Simulation summary

| Formula | Space group | Case | experimental value | Theory | Remark | Result |
|---|---|---|---|---|---|---|
| SiSn | Fmmm | neutral Si vacancy, 32-atom cell | - | BEEF-vdW | - | density of states within about 0.4 eV of the Fermi level 0.210 states/eV per atom |
| Ta2Mo | P-3m1, No. 164 | C_i^{0} defect, 36-atom cell | - | HSE06 | - | density of states within about 0.4 eV of the Fermi level 0.710 states/eV per atom |
| permingeatite (Cu3SbSe4) | - | Pt_Sb defect, 1 in 4 | - | r²SCAN | - | lattice constant a 5.629 Å; lattice constant c 11.17 Å; mean distance from the doped site to its 4 nearest neighbours 2.431 Å; change in volume per atom -2.307 % |
| Mo3Re2S7Te3 | Cm, No. 8 | 2D form, 1 layer | - | SOGGA | doubtful | electron affinity 4.75 eV |
| Zr5Te6 | P-3m1, No. 164 | La_Zr defect (site 1 of 4), 1 in 15 | - | r²SCAN | - | lattice constant a 11.99 Å; lattice constant c 7.115 Å; mean distance from the doped site to its 6 nearest neighbours 3.152 Å; change in volume per atom 2.436 % |
| Y6Ge2BiTe3 | C2/m, No. 12 | Bi_Te^{0} defect (site 1 of 2), 36-atom cell, from the pure elements | - | r2SCAN+SOC | doubtful: it includes the strain energy of another functional's geometry | formation energy 1.18 eV |
| Sn2PtSe6 | R-3, No. 148 | - | - | rev-vdW-DF2 | - | volume 24.8 Å³ per atom |
| Ti3Ir2NiAl3 | P-62m, No. 189 | Si_Al defect, 1 in 9 | - | PET-MAD-S 1.6 (machine-learned potential) | - | substitution energy -0.26 eV |
| HfW2RuO8 | Cmm2, No. 35 | - | - | r²SCAN | - | lattice constant a 6.870 Å; lattice constant b 6.891 Å; lattice constant c 5.786 Å; density 9.399 g/cm³; mean distance to the nearest neighbour 1.967 Å; shortest distance between two atoms 1.931 Å |
| ScZr8(10-10) | P6/mmm, No. 191 | 14.9 Å film | - | PET-MAD-S 1.6 (machine-learned potential) | - | surface energy 1.95 J/m² |
| SrNiGe3 | I4mm | - | - | vdW-DF-cx | - | density of states within about 0.4 eV of the Fermi level 0.339 states/eV per atom |
| Cr3Al4 | I4/mmm, No. 139 | - | - | PBEsol | - | lowest optical phonon at the zone centre (negative if imaginary) 150.7 cm⁻¹ |
| TaV2N3 | R32, No. 155 | - | - | PET-MAD-S 1.6 (machine-learned potential) | - | bulk modulus 298 GPa |
| tetragonal MnV2O4 | I41/amd, No. 141 | Ti_V defect, 1 in 8 | - | r²SCAN | not the ground state | spin polarisation near the Fermi level 91.86 %; net spin moment of the cell 35 μB; largest spin moment on one atom 4.184 μB |
| Pt2S3Se | - | P_S defect (site 3 of 3) in a sheet, 1 in 18 | - | PBEsol | doubtful | work function 5.73 eV |
| TiMn2Sb(110) | Fm-3m, No. 225 | 6.4 Å film | - | PBEsol | doubtful | density of states within about 0.2 eV of the Fermi level 0.840 states/eV per atom; spin polarisation near the Fermi level -40.17 %; largest spin moment on one atom 2.413 μB |
| In2Ga4As3Sb3(10-10) | P31m, No. 157 | 6.4 Å film | - | PBEsol | - | surface energy 0.52 J/m² |
| Cu2CdSiSe4 | Pmn21, No. 31 | Ru_Cd defect, 1 in 4 | - | HISS | - | theoretical widest gap near the Fermi level 1.503 eV; theoretical gap between filled and empty levels 1.503 eV |
| Pb4CdS5 | Immm, No. 71 | V_Pb^{0} defect (site 2 of 2), 30-atom cell, from the pure elements | - | r²SCAN | - | formation energy 2.52 eV |
| Zn7S4Se3 | Cm, No. 8 | V_S^{0} defect (site 4 of 4), 28-atom cell | - | r²SCAN | - | theoretical widest gap near the Fermi level 2.146 eV; theoretical gap between filled and empty levels 2.146 eV |
| CaMoO4 | P4/nbm | - | CaMoO4 (I41/a): band gap 3.87 eV (powder, optical band gap) | PBEsol | - | theoretical band gap 2.86 eV |
| CsRb3Ge2Cl6Br2 | Amm2 | - | - | rSCAN | doubtful: it includes the strain energy of another functional's geometry | energy of mixing from Cs2GeCl3Br and Rb2GeCl3Br in the I4mm structure -0.403 meV/atom |
| RbK2LaI6 | R3, No. 146 | La_K^{0} defect (site 1 of 2), 30-atom cell, from the pure elements | - | rev-vdW-DF2 | - | formation energy 1.97 eV |
| geikielite (magnesium metatitanate) | - | Rh_Ti defect, 1 in 8 | - | PBEsol | - | net spin moment of the cell 1 μB; largest spin moment on one atom 0.522 μB |
| La2Pt4NiGa3 | C222, No. 21 | - | - | PBEsol | - | density of states within about 0.4 eV of the Fermi level 0.621 states/eV per atom |
| Co4Ga3Al | P4/mmm | (110) surface, 4.0 Å film | - | r²SCAN | doubtful | surface energy 1.62 J/m² |
| 1T-silicon ditelluride | P-3m1, No. 164 | Cl_Te defect, 1 in 18 | - | r2SCAN+D3(BJ) | - | lattice constant a 3.789 Å; lattice constant c 6.675 Å; mean distance from the doped site to its 3 nearest neighbours 2.757 Å; change in volume per atom -0.416 % |
| PtNi2B | Cmcm, No. 63 | Pt_B^{0} defect, 24-atom cell, from the pure elements | - | PBEsol | - | formation energy 3.99 eV |
| Pd9Te16N2 | R3m, No. 160 | far pair | - | HISS | doubtful: it includes the strain energy of another functional's geometry | interaction energy of the pair (negative for attraction) -0.098 eV |
| Ti3V3C5N | P4/mmm, No. 123 | v_C^{0} defect (site 1 of 3), 48-atom cell | - | PBEsol | doubtful | net spin moment of the cell 0.399 μB |
| K3Ag3As2 | R-3m, No. 166 | - | - | PET-OMat-S (machine-learned potential) | - | elastic constant C44 9.76 GPa; Poisson's ratio (Hill average) 0.330; longitudinal speed of sound in a polycrystal 2.821 km/s; transverse speed of sound in a polycrystal 1.420 km/s; elastic Debye temperature 154.4 K |
| Al3GaSb3As | R3m, No. 160 | - | - | PBEsol | - | shear modulus (Hill average) 31.47 GPa; Young's modulus (Hill average) 79.74 GPa; highest zone-centre vibration of the computed cell 338.2 cm⁻¹; energy of mixing from Al3GaSb4 and Al3GaAs4 in the P-43m structure 22.54 meV/atom; Poisson's ratio (Hill average) 0.267; Vickers hardness (empirical estimate) 4.752 GPa |